Simulation summary

[PET-MAD-S 1.6 (machine-learned potential)] γ-TiCu in P4/nmm: volume = 14 Å^3/atom [observed: volume = 14.22 Å³/atom (diffraction)]
[revPBE+U] ordered ZnS0.5Te0.5 in P3m1 (remark: without LO-TO splitting): highest Γ-point phonon frequency = 272 cm-1
[MACE-MPA-0+D3(BJ) (machine-learned potential)] Ti2ZrHfO8 in Pmm2, uniaxial strain ε = +3.6% along [001]: E_strain = 6.324 meV per atom, σ (uniaxial, tension positive) = 4.384 GPa
[PBEsol] Al2NP in P4/mmm: E_f = -0.3 eV/atom
[r2SCAN] hafnium germanate in P-42_1m: hole eff. mass (directional harmonic avg.) = 1.884 mₑ
[GFN1-xTB (tight binding)] ReMo3S6Se2 in Cm: average DOS within approximately ±0.4 eV of the Fermi level = 0.237 states/eV per atom
[LDA] yttrium phosphide in Fm-3m: incompressibility = 97 GPa
[LDA] Li3As in P6/mmm: lowest Γ-point phonon frequency excluding acoustic modes (imaginary reported as negative) = 78.26 cm-1